Calculated properties

* L10 MnPd (space group P4/mmm, tetragonal), uniaxial [001] strain of +1%: DFT-r2SCAN cell length a 2.879 angstrom, lattice constant c 3.594 angstrom, density 8.994 g/cc, average nearest-neighbor distance ⟨dNN⟩ 2.715 angstrom, min. Pd–1NN distance 2.715 angstrom, d_max from Pd to its first coordination shell 2.879 angstrom [measured: unstrained MnPd (P4/mmm): a = 2.877, c = 3.585 Å (diffraction)]
* Cl3H4NPb (space group R3, rhombohedral), shear strain of +3.38% between the [1-100] and [0001] directions: CHGNet 0.3.0+D3(BJ) (machine-learned potential) energy relative to the unstrained structure 0.337 meV atom⁻¹, tangential stress 0.132 GPa
* Ag2P4Sr3Zn2 (space group P-3m1, trigonal): DFT-r2SCAN bulk elastic modulus 64 GPa
* NiTiZr (space group P4/nmm, tetragonal), at the lattice parameters of ZrTiPd: DFT-PBEsol lowest optical-branch frequency at the BZ center (negative for an imaginary mode) 54.59 cm-1
* BaBiO6P (space group P312, trigonal): DFT-r2SCAN density 5.970 g/cc, average nearest-neighbor distance ⟨dNN⟩ 1.881 angstrom, cell length a 5.150 angstrom, lattice constant c 5.731 angstrom, mean distance between the phosphorus site and the 6 closest atoms 1.733 angstrom
* AlAs4GaIn2 (space group I-4, tetragonal): SCAN calculated direct gap Eg,dir 0.677 eV
* CaHgO2 (space group R-3m, rhombohedral): DFT-PBEsol calculated band-gap energy 2.2 eV
* C2LiLuO6 (space group R-3, rhombohedral): DFT-PBEsol static dielectric constant κ 12
* BiLuO8PY (space group I-4m2, tetragonal): HSE06+BSE (remark: doubtful) lowest direct exciton binding energy 0.724 eV, optical gap (lowest bright exciton) 2.329 eV
* O9SnSr3Ti2 (space group P-3m1, trigonal), uniaxial [11-20] strain of -3.6%: G0W0+BSE lowest direct exciton binding energy 0.580 eV, optical gap (lowest bright exciton) 4.121 eV, BSE refractive index at 589 nm 2.265
* Br6NO2Pd (space group Cmmm, orthorhombic), at a pressure of 1.5 GPa: r2SCAN+D3(BJ) N(E) within ~0.2 eV of EF 0.737 states/eV per atom
* ordered Sn0.375Ge0.375Si0.25 (space group P3m1, trigonal): r2SCAN+SOC formation energy per atom 0.1 eV atom⁻¹
* h-boron nitride, uniaxial [1-100] strain of +0.75%: GFN1-xTB (tight binding) lowest optical-branch frequency at the BZ center (negative for an imaginary mode) 10.89 cm-1
* ordered ZnSe0.375Te0.625 (space group P3m1, trigonal): Stillinger-Weber (force field) (remark: without LO-TO splitting) highest phonon wavenumber at q = 0 (without LO–TO splitting) 311 cm-1
* ditungsten nitride (space group Pnnm, orthorhombic): DFT-PBEsol λ 0.930, mean free path of electrons at 300 K 2.861 nm
* Ca3Cd2Al (space group P4/mmm), on the lattice of Ca3Mg2Al: DFT-HSE06 N(E) within ~0.2 eV of EF 0.496 states/eV per atom
* Y2B2O4SeS (space group Cm): r2SCAN+D3(BJ) (remark: doubtful: it includes the strain energy of another functional's geometry) formation energy per atom -2.8 eV atom⁻¹
* PdSn2 (space group Pnnm): optB88-vdW formation energy per atom -0.3 eV atom⁻¹ [measured: PdSn2 (I41/acd): formation enthalpy = -150 kJ/mol (at 300 K, by direct drop calorimetry)]
* HgTe (space group F-43m), +3% uniaxial strain along [111]: DFT (LDA) calculated band-gap energy 0.0 eV [measured: unstrained HgTe (F-43m): band gap = 0 eV (a semimetal, at an unstated temperature)]
* TiTaAl2 (space group P2/m): PET-MAD-S 1.6 (machine-learned potential) (remark: without LO-TO splitting) highest phonon wavenumber at q = 0 (without LO–TO splitting) 341 cm-1
* LaAuSb (space group P3m1): DFT-HSE06 V/N 27 Å3/atom [measured: LaAuSb (P63/mmc): volume = 26.13 Å³/atom (295 K, diffraction)]
* Ag3GaO8P2 (space group C2/m, monoclinic): DFT-r2SCAN formation energy per atom -1.7 eV atom⁻¹
* AlO4Sr2 (space group I4/mmm, tetragonal): SevenNet-0 (machine-learned potential) elastic modulus C44 47.66 GPa, VRH Poisson's ratio 0.328, vL (polycrystal) 6.147 km s⁻¹, speed of sound (shear waves, polycrystal) 3.111 km s⁻¹, Debye temperature derived from elastic moduli 438.6 K
* Ca2LuO6W (space group C2/m, monoclinic): HISS calculated band-gap energy 0.0 eV
* Nb4Rh4SbSn3 (space group P-43m, cubic), +1% biaxial strain parallel to (111): DFT-PBEsol lowest optical-branch frequency at the BZ center (negative for an imaginary mode) 74.54 cm-1
* AuInPt (space group Imma, orthorhombic): PET-OMat-S (machine-learned potential) (remark: without LO-TO splitting) highest phonon wavenumber at q = 0 (without LO–TO splitting) 194 cm-1
* GaHg2LiTe4 (space group I-42m, tetragonal): MACE-MPA-0 (machine-learned potential) formation energy per atom -0.4 eV atom⁻¹
* AuInS2 (space group R-3m, rhombohedral): DFT-r2SCAN calculated band-gap energy 1.3 eV
* SrMgZn2Si2 (space group P-3m1): DFT-PBEsol in-plane ρλ product 26.86 10⁻¹⁶ Ω m², ρλ product along [001] 40.91 10⁻¹⁶ Ω m², VRH Poisson's ratio 0.263, vL (polycrystal) 4.939 km s⁻¹, speed of sound (shear waves, polycrystal) 2.802 km s⁻¹, Debye temperature derived from elastic moduli 344.8 K
* Ag4RhNi (space group I422): DFT-HSE06 N(E) within ~0.2 eV of EF 0.274 states/eV per atom, electron spin polarization in an energy window around EF -20.38 %, largest local magnetic moment (spin contribution) 1.164 μ_B
* FeGa2O4 (space group P-3m1, trigonal): TASK N(E) within ~0.2 eV of EF 0.347 states/eV per atom, electron spin polarization in an energy window around EF -86.69 %, largest local magnetic moment (spin contribution) 3.896 μ_B
* AgNiRuTa (space group Pmmm, orthorhombic): MACE-MPA-0 (machine-learned potential) lowest optical-branch frequency at the BZ center (negative for an imaginary mode) 78.99 cm-1